1. ScAlN$_{2}$ (P3m1): AM05 calculated band gap 3.13 eV
2. zinc-blende aluminum arsenide, +1.6% biaxial strain in the (110) plane: PBE0@PBE calculated band gap 2.62 eV [measured: unstrained AlAs (zincblende, F-43m): band gap 2.15 eV (300 K, indirect)]
3. alpha-quartz silica (P3$_{2}$21), +0.75% biaxial strain in the (11-20) plane: PBEsol calculated band gap 5.76 eV [measured: unstrained SiO2 (quartz, P3121): band gap 9.0 eV (approximate)]
4. ZnIn2Te4 (I-4): HSE06@PBE calculated band gap 1.66 eV [measured: band gap 1.4 eV (roughly, a direct gap, at an unstated temperature, by optical absorption)]
5. ScIn$_{2}$GaN$_{4}$ (Cm): revTPSS calculated band gap 0.79 eV
6. beta-quartz GeO2 (P6222), at 12 GPa: PBE calculated band gap 3.56 eV [measured: GeO2 (rutile, P42/mnm) at ambient pressure: band gap 4.68 eV]
7. Ga$_{2}$PAs (Pmn2$_{1}$), +0.8% uniaxial strain along [010]: HSE06@PBE calculated band gap 1.93 eV [measured: unstrained GaP0.5As0.5 (alloy, F-43m): band gap 2.05 eV]
8. Sb2S3, sheet, on the lattice of Sb2Se3: HSE06@PBE calculated band gap 1.37 eV
9. Mn$_{6}$O (P-31m), +1.5% uniaxial strain along [0001]: r2SCAN calculated band gap 0.00 eV
10. 4H-germanium, +1.8% shear strain between [1-100] and [11-20]: GFN1-xTB (tight binding) calculated band gap 0.00 eV
11. wurtzite silicon carbide, +0.8% biaxial strain in the (10-10) plane: PBE calculated band gap 2.23 eV [measured: unstrained SiC (2H, P63mc): band gap 3.3 eV]
12. Al3GaO6 (R3): mBJ calculated band gap 6.38 eV [measured: Al3GaO6 (alloy, R-3c): band gap 7.88 eV (film, XPS energy-loss onset)]